Simulation summary

orthorhombic ordered AlAs0.25Sb0.75 (space group Cmmm), at p = 6 GPa | PBE | density of states N(E) averaged over approximately EF ± 0.2 eV 0.435 states/eV per atom
rhombohedral NbZrCN (space group R3m) | PBEsol | density of states N(E) averaged over approximately EF ± 0.2 eV 0.330 states/eV per atom | average vF 6.795 10⁵ m/s
rhombohedral Ni3TeO6 (space group R3), under biaxial strain of -3% in the (0001) plane | r²SCAN | cell volume per atom 10.0 Å³ per atom [observed: unstrained Ni3TeO6 (R3): volume = 10.34 Å³/atom (diffraction)]
rhombohedral Al7Au3Lu (space group R-3c) | r²SCAN | cell volume per atom 17.6 Å³ per atom [observed: volume = 17.52 Å³/atom (diffraction)]
CoVAs2 (space group Pmn21) | LDA (VWN) | density of states N(E) averaged over approximately EF ± 0.2 eV 0.828 states/eV per atom | degree of spin polarisation around EF 8.15 % | largest local magnetic moment (spin contribution) 0.786 μB
Sc3RhCo2Sn3 (space group P-62m) | PBE | cell volume per atom 18.3 Å³ per atom
trigonal GaY3As4 (space group P3m1), at p = 8 GPa | LDA | cell volume per atom 24.6 Å³ per atom
trigonal Ge2Ga2O5 (space group P-3m1) | LDA | E_form -1.39 eV atom⁻¹
orthorhombic Hf3P2Se2S (space group Amm2) | PBE | longest Se–X distance (X = first-shell neighbor) 2.629 angstrom
K4PbO4 (space group P-1) | PET-OMAD-S (machine-learned potential) | cell volume per atom 20.7 Å³ per atom [observed: volume = 20.79 Å³/atom (diffraction)]
cubic PdTiSi (space group F-43m) | r²SCAN | GH 63.66 GPa | aggregate Young's modulus Y (VRH) 168.4 GPa | c11 209.9 GPa | c12 131.9 GPa | c44 88.41 GPa
InGaPSb (space group R3m), +1.5% uniaxial strain along [11-20] | PBEsol | computed electronic band gap 0.00 eV
Ba3ZrHf2O9 (space group P4/mmm) | LDA (remark: doubtful: it includes the strain energy of another functional's geometry) | E_form -3.69 eV atom⁻¹
orthorhombic BiY3O4Se2 (space group Amm2), under biaxial strain of +1% in the (010) plane | r²SCAN | longest Y–X distance (X = first-shell neighbor) 2.257 angstrom | relative change in the (010) interplanar spacing -0.528 %
monoclinic ordered TiNiGe0.5Si0.5 (space group P2_1/m), under biaxial strain of -1% in the (010) plane | r²SCAN | longest Ni–X distance (X = first-shell neighbor) 2.949 angstrom | relative change in the (010) interplanar spacing 0.928 %
triclinic Al2GaInS5O (space group P1), under biaxial strain of -1.5% in the (001) plane | PBEsol | hole conductivity effective mass (directional harmonic mean) 1.022 m₀ | strain energy 3.786 meV/atom | average in-plane normal stress (+ tensile, − compressive) -2.181 GPa
orthorhombic ordered TlCl0.5I0.5 (space group Amm2), uniaxial strain ∥ [100]: -4.5%, transverse dimensions constant | HSE06 | computed electronic band gap 2.21 eV
monoclinic Sb2S3 (space group C2/m), under biaxial strain of -1.5% in the (001) plane | PBE0@PBE | computed electronic band gap 2.00 eV [observed: unstrained Sb2S3 (Pnma): band gap = 1.78 eV (direct)]
tetragonal ordered ZnS0.5Se0.5 (space group P-4m2), under biaxial strain of -1% in the (001) plane | PBE | lattice constant a 3.915 angstrom | lattice parameter c 5.652 angstrom | theoretical density 4.635 g cm⁻³ | avg. NN distance rNN 2.393 angstrom | shortest S–X distance (X in the first shell) 2.372 angstrom | longest S–X distance (X = first-shell neighbor) 2.372 angstrom
Zr2HfO6 (space group I4/mmm), at 6 GPa | PET-OMAD-S (machine-learned potential) | cell volume per atom 10.5 Å³ per atom
trigonal AlGa2N3 (space group P3m1) | LDA (VWN) | hole conductivity effective mass (directional harmonic mean) 0.495 m₀
Sr2TiPbO6 (space group P4/mmm) | SCAN | computed lowest direct band-gap energy E_dir 1.947 eV
fcc Ag | PBEsol | density of states N(E) averaged over approximately EF ± 0.2 eV 0.276 states/eV per atom | average vF 13.86 10⁵ m/s
Pb3HfNb2O9 (space group Cmmm) | MACE-MPA-0 (machine-learned potential) | cell volume per atom 14.1 Å³ per atom
tetragonal Bi2PbCu (space group P4/mmm) | PBEsol | density of states N(E) averaged over approximately EF ± 0.2 eV 0.477 states/eV per atom | average vF 9.361 10⁵ m/s
rhombohedral Co17Th2, uniaxial strain ∥ [11-20]: +3%, transverse dimensions constant | PBEsol | net magnetic moment μ 1.23 Bohr magnetons per atom [observed: unstrained Co17Th2 (Th2Zn17 type, R-3m): saturation moment per atom = 1.27 μB (0 K)]
monoclinic PdZrTe2S2 (space group P2/m) | HSE06 | computed electronic band gap 0.00 eV
ScGaAl2O6 (space group R3), +1% uniaxial strain along [0001] | PBEsol (remark: doubtful) | hole conductivity effective mass (directional harmonic mean) 4.073 m₀
hexagonal RbCl (space group P6_3/mmc) | GW (G0W0@PBE) | computed electronic band gap 7.52 eV [observed: RbCl (Fm-3m): band gap = 8.29 eV]
orthorhombic ordered AlSeCl0.5Br0.5 (space group Pmm2), under biaxial strain of -1.2% in the (001) plane | PET-MAD-S 1.6+D3(BJ) (machine-learned potential) | strain energy 2.829 meV/atom | average in-plane normal stress (+ tensile, − compressive) -1.694 GPa
rhombohedral V2CO (space group R-3m), at p = 3 GPa | PBEsol | dilatation ΔV/V -1.076 %
monoclinic Au2P3 (space group C2/m), -1.6% strain applied along the [010] axis | PET-MAD-S 1.6 (machine-learned potential) | cell volume per atom 19.1 Å³ per atom [observed: unstrained Au2P3 (C2/m): volume = 18.77 Å³/atom (diffraction)]